Computed values

Formula; Symmetry; System; Method; Remark; Result; lab value
In6S7 (hexaindium heptasulfide); P2_1/m, monoclinic; -0.75% biaxial strain in the (001) plane; r2SCAN meta-GGA; -; "strain energy per atom 0.771 meV per atom; average in-plane stress (σxx + σyy)/2 (tensile > 0) -0.655 GPa"; -
Pt8V; I4/mmm, tetragonal; -; PBEsol+DMFT; -; "largest paramagnetic-state d-shell local moment at long times 0.318 μ_B; maximum instantaneous local moment of a d shell 1.875 μ_B; quasiparticle mass renormalisation 1.051"; -
Ba3Sr3Ir3Al2Ga; Cm; -1.6% uniaxial strain along [010]; DFT (PBEsol); -; volume 33.4 Å³ per atom; -
Cs2SCl2Br4; I4/mmm; -; HSE06 hybrid DFT; -; calculated direct band gap 2.841 eV; -
Co6CrY; P4/mmm, tetragonal; -; DFT-LDA; "doubtful; without LO-TO splitting"; highest optical phonon frequency at Γ 311 cm-1; -
As2S3 (arsenic trisulfide); P2_1/m, monoclinic; -; r2SCANh; -; calculated band gap 1.08 eV; As2S3 (amorphous): optical gap 2.3 eV (approximate one-photon absorption edge)
chalcopyrite MgSiP2; I-42d; -; PET-OMAD-S (machine-learned potential); -; volume 20.7 Å³ per atom; volume 20.65 Å³/atom (diffraction)
InAlCuAgS4; I-4, tetragonal; -; DFT (PBEsol); -; "Hill-averaged shear modulus GH 23.67 GPa; polycrystalline Young's modulus (Hill) 64.39 GPa; elastic modulus C11 96.78 GPa; elastic modulus C12 69.84 GPa; elastic modulus C13 65.76 GPa"; -
MoNb3Hf2C4; P3m1, trigonal; -; PET-OMat-S (machine-learned potential); without LO-TO splitting; highest optical phonon frequency at Γ 631 cm-1; -
SnCr3; Pm-3n, cubic; on the lattice of Mo3Sn; r2SCAN+SOC; -; "density of states within about 0.2 eV of the Fermi energy 1.472 states/eV per atom; largest atomic spin magnetic moment 3.313 μ_B; magnitude of the largest atomic orbital magnetic moment 0.031 μ_B"; -
PbMgSe2; R-3m; P-1 order with 50% unlike pairs; r2SCAN meta-GGA; -; volume 24.9 Å³ per atom; -
In4Bi3Ni5; P3m1, trigonal; -; PET-OMat-S (machine-learned potential); -; compression modulus 65 GPa; -
CuAuPt4Co2; P4mm, tetragonal; +1.5% biaxial strain in the (110) plane; DFT (PBEsol); -; total magnetic moment per atom 0.62 Bohr magnetons per atom; -
Ti3S3Se2Te; P3m1; on the lattice of Mo3S3Se2Te; HSE06+D3(BJ); -; density of states within about 0.2 eV of the Fermi energy 0.270 states/eV per atom; -
HfLi2Rb2Te4; C2/m, monoclinic; -; r2SCAN meta-GGA; doubtful; orientationally averaged effective hole mass (harmonic average) 0.431 m_0; -
Pd6VNb; P-6m2, hexagonal; -; MACE-MPA-0 (machine-learned potential); -; volume 15.4 Å³ per atom; -
Cu2AgPSe4; P-42m, tetragonal; on the lattice of AgCu2VSe4; PBEsol+SOC; -; density of states within about 0.2 eV of the Fermi energy 0.823 states/eV per atom; -
InPt9TiHf; I4/mmm, tetragonal; at 4 GPa; optPBE-vdW; -; volume 16.0 Å³ per atom; -
SnCdPb2Se2S2; Pm, monoclinic; +1.6% biaxial strain in the (100) plane, other dimensions held; HSE06 hybrid DFT; -; calculated band gap 0.42 eV; -
Ag2ZnSiO4; C2/m; -; DFT (PBEsol); doubtful; orientationally averaged effective hole mass (harmonic average) 1.183 m_0; -
PtFe7; I4/mmm, tetragonal; -; r2SCAN meta-GGA; -; volume 12.3 Å³ per atom; -
Al3GaSbPAs2; Imm2, orthorhombic; Imm2 order with 100% unlike pairs; DFT (PBEsol); -; E_f -0.33 eV atom⁻¹; -
FeCr3Hf2; R-3m, rhombohedral; -; r2SCAN meta-GGA; -; "crystallographic density Dx 10.94 g cm⁻³; mean distance to the closest neighbouring atom 2.599 Å; cell parameter a 4.888 Å; unit-cell edge length c 12.52 Å; average Cr-site bond length (6 nearest neighbors) 2.469 Å"; -
Mn14FeSn; Amm2; -; DFT (PBEsol); doubtful; "crystallographic density Dx 8.926 g cm⁻³; mean distance to the closest neighbouring atom 2.366 Å; cell parameter a 8.110 Å; unit-cell parameter b 4.959 Å; unit-cell edge length c 8.731 Å; average Sn-site bond length (12 nearest neighbors) 2.566 Å"; -